At the LC-ωPBE level, AuRb2I3Br2 in #2 shows a computed smallest direct gap of 4.551 eV. At the PBEsol level, ZnSnPb2S4 in #6 shows a computed smallest direct gap of 1.457 eV. At the SG4 level, C3H9ClSi in #11 (+3% (100) biaxial strain, out-of-plane dimension fixed) shows a computed smallest direct gap of 5.919 eV. According to DD-r2SCANH, IrNbBa2O6 in #225 has a computed smallest direct gap of 2.848 eV. At the HSE03 level, PbGe2Cl6 in C2/m shows a computed smallest direct gap of 3.578 eV. According to HSE06, copper indium telluride in #31 (+3% (001) biaxial strain, out-of-plane dimension fixed) has a computed smallest direct gap of 0.343 eV, an energy relative to the unstrained cell of 15.09 meV/atom and a mean in-plane stress, positive in tension of 2.434 GPa. Experiment gives unstrained CuInTe2 (I-42d) a band gap of 1.0 eV. At the HSE06 level, NaBeAs in P63/mmc (-1% biaxial strain in the (10-10) plane) shows a computed smallest direct gap of 2.225 eV. At the HSE12s level, C2P2O6S2 in #15 (P = 6 GPa) shows a computed smallest direct gap of 2.714 eV and a hole mass (harmonic mean over directions) of 0.914 m_e. At the PBEsol level, Cs2NiF6 in Fm-3m shows a computed smallest direct gap of 1.779 eV. According to DD-PBE0, Bi2Sr5OTe in #123 (P = 4.5 GPa) has a computed smallest direct gap of 1.006 eV. At the HSE06 level, ScYCs2O4 in #164 shows a computed smallest direct gap of 4.403 eV, a shear modulus (Hill average) of 46.99 GPa, a Young's modulus (Hill average) of 120.4 GPa, an elastic constant C11 of 198.9 GPa, an elastic constant C12 of 67.26 GPa and an elastic constant C13 of 31.93 GPa. At the r2SCANh level, BiMgKI6 in #149 ((0001)-plane biaxial strain: +1.5%) shows a computed smallest direct gap of 3.720 eV. At the HSE06+D3 level, PtSnSSe3 in #8 shows a computed smallest direct gap of 1.891 eV and a median energy of the optical transitions of 4.540 eV. At the HSE06 level, SnCa4GeTe6 in #12 shows a computed smallest direct gap of 1.585 eV and a hole mass (harmonic mean over directions) of 0.301 m_e. According to TASK, C6H4FNO in #4 has a computed smallest direct gap of 0.764 eV. At the r2SCAN0 level, Cd3STe2 in Imm2 shows a computed smallest direct gap of 2.376 eV. At the revTPSS level, ScYGe2O7 in #5 shows a computed smallest direct gap of 4.298 eV. According to HSE12, Cs2PoI6 in Fm-3m (+4.5% biaxial strain in the (110) plane) has a computed smallest direct gap of 2.754 eV. At the HSE06+D3(BJ) level, TiSeHBr in #160 shows a computed smallest direct gap of 2.164 eV. At the LDA level, rubidium bromide in #160 (with the lattice vectors of RbCl) shows a computed smallest direct gap of 4.551 eV. Experiment gives unstrained RbBr (rock salt, Fm-3m) a band gap of 7.2 eV (mostly low-temperature values). According to HSEsol, CaBa2F6 in #139 has a computed smallest direct gap of 8.191 eV. At the r2SCAN level, Na2ZnSiTe4 in I-4 shows a computed smallest direct gap of 2.257 eV. At the rVV10 level, C4Cl3CoO4Si in #146 (P = 4.5 GPa) shows a computed smallest direct gap of 3.567 eV. At the evGW@r2SCAN level, CsAlAsH in P3m1 (+2.4% biaxial strain in the (0001) plane, other dimensions held) shows a computed smallest direct gap of 3.212 eV.